With DFT-LDA, we obtain for α-V2O5 (space group Pmmn) (+1.5% biaxial strain in the (100) plane) a computed E_gap of 1.8 eV. When unstrained V2O5 (Pmmn) is measured, the band gap is 2.1 eV.

Calculations on chalcopyrite CuBSe2 (space group I-42d) with SOGGA11 yield a computed E_gap of 1.0 eV.

With GW (G₀W₀@HSE06), we obtain for TlInCd2F4Cl2 (space group I4mm, tetragonal) a computed E_gap of 3.9 eV.

Calculations on Au2ZnGeTe4 (space group I-4, tetragonal) with HISS+SOC yield a computed E_gap of 0.2 eV.

With hybrid DFT (HSE06), we obtain for AlBN2 (space group P-4m2) a computed E_gap of 4.0 eV.

Calculations on SrMgAl4 (space group P6/mmm, hexagonal) with vdW-DF-cx yield a computed E_gap of 0.0 eV.

Calculations on AuSi (space group Pnma, orthorhombic) (fixed AuAl cell) with hybrid DFT (HSE06) yield a computed E_gap of 0.0 eV.

With HISS, we obtain for Ba2Cd6BiSb (space group Amm2, orthorhombic) a computed E_gap of 0.0 eV.

With HISS, we obtain for MnPt8 (space group I4/mmm) (+4.5% shear strain between [100] and [001]) a computed E_gap of 0.0 eV.

With hybrid DFT (HSE06), we obtain for Sc3NiCu2 (space group Cmmm) (-3% biaxial strain in the (001) plane) a computed E_gap of 0.0 eV.

Calculations on Cs2CoRhS4 (space group Imm2, orthorhombic) with hybrid DFT (HSE06) yield a computed E_gap of 0.6 eV.

With vdW-DF3-opt2, we obtain for Ge4RuP4 (space group P1, triclinic) (+3% biaxial strain parallel to (001)) a computed E_gap of 0.8 eV.

With hybrid DFT (HSE06), we obtain for La2CuAgPt4Zn4 (space group P2/m, monoclinic) a computed E_gap of 0.0 eV.

With DFT (PBEsol), we obtain for Mg3ZnSn2O8 (space group P-3m1, trigonal) a computed E_gap of 1.5 eV.

Calculations on double perovskite MgLa2GeO6 (under 5 GPa) with hybrid DFT (HSE06) yield a computed E_gap of 6.1 eV.

Calculations on Zn2Cd3SSe4 (space group Imm2, orthorhombic) (+0.75% biaxial strain parallel to (001)) with optB88-vdW yield a computed E_gap of 0.7 eV.

With HSE06+D3(BJ), we obtain for PtSeSO8 (space group Cm) (+1.6% biaxial strain in the (010) plane, other dimensions held) a computed E_gap of 3.6 eV.

With optB86b-vdW, we obtain for Ga2AlP2As (space group P-3m1, trigonal) (fixed In2AlP2As cell) a computed E_gap of 0.0 eV.

Calculations on SrCaLa2Cu (space group P4/mmm, tetragonal) with DFT (r2SCAN) yield a computed E_gap of 0.0 eV.

Calculations on Ni2C (space group I4/mcm, tetragonal) (under 8 GPa) with hybrid DFT (HSE06) yield a computed E_gap of 0.0 eV.

With hybrid DFT (HSE06), we obtain for Pd8Te (space group I4/mmm) (-1% uniaxial strain along [001]) a computed E_gap of 0.0 eV.

With r2SCANh, we obtain for SrCaSc4O8 (space group F-43m, cubic) (+1.5% biaxial strain parallel to (110)) a computed E_gap of 5.1 eV.

Calculations on YSeI (space group Pmmn) (-2% biaxial strain in the (001) plane) with rVV10 yield a computed E_gap of 1.9 eV.

Calculations on Na4Sn2Se3STe2 (space group P1, triclinic) with hybrid DFT (HSE06) yield a computed E_gap of 2.5 eV.

Calculations on Ga2TeSe (space group R3m) with evGW@r2SCAN yield a computed E_gap of 1.5 eV. In experiments on GaTe0.5Se0.5 (alloy, monoclinic, C2/m), the band gap is 1.8 eV (nanostructure, photoluminescence).

Calculations on ZnTeO4 (space group P2/c) (+1.2% biaxial strain in the (010) plane) with DD-PBE0+SOC yield a computed E_gap of 3.4 eV.

Calculations on MgZn2O3 (space group P-3m1, trigonal) with DFT-LDA yield a computed E_gap of 1.9 eV. Measurements on MgZn2O3 (alloy, P63mc) find a band gap of 3.99 eV (film, optical transmission).

With SCAN+rVV10, we obtain for In2STe2 (space group Imm2, orthorhombic) a computed E_gap of 1.3 eV.

Calculations on Ga3AlBAs5 (space group R3m, rhombohedral) (fixed Ga3AlBP5 cell) with DFT-LDA yield a computed E_gap of 0.3 eV.

With hybrid DFT (HSE06), we obtain for W4GaC2As (space group P-6m2, hexagonal) a computed E_gap of 0.0 eV.

Calculations on lead(IV) sulfide (PbS2) (space group R-3m, rhombohedral) with mTASK yield a computed E_gap of 0.0 eV.

Calculations on Ga4PAs3 (space group P-43m, cubic) with hybrid DFT (HSE06) yield a computed E_gap of 1.7 eV. As measured, Ga4PAs3 (alloy, F-43m) has a band gap of 1.72 eV (film, photoluminescence).